Simulation summary

revPBE predicts that AuCl<sub>3</sub> (auric chloride) (P2<sub>1</sub>/c, #14) (remark: it relaxed far from the starting structure) has a calculated energy gap of 1.50 eV. G0W0@PBE predicts that yellow-phase CsSnI3 (Pnma) (on the r2SCAN+rVV10 structure) has a calculated smallest valence-to-conduction band separation at the same k-point of 3.27 eV. DFT-PBEsol predicts that GdNi (Cmcm, #63) has a lattice constant a of 3.679 angstrom, a unit cell dimension b of 10.128 angstrom and a c-axis lattice parameter of 4.177 angstrom. Measurements on it find a = 3.778, b = 10.365, c = 4.221 Å (diffraction, on the paper's own axes). BEEF-vdW predicts that rock-salt yttrium(III) nitride (Fm-3m, #225) has a formation enthalpy of -1.69 eV atom⁻¹. As measured, it has a formation enthalpy of -299.2 kJ/mol (cubic, 298 K).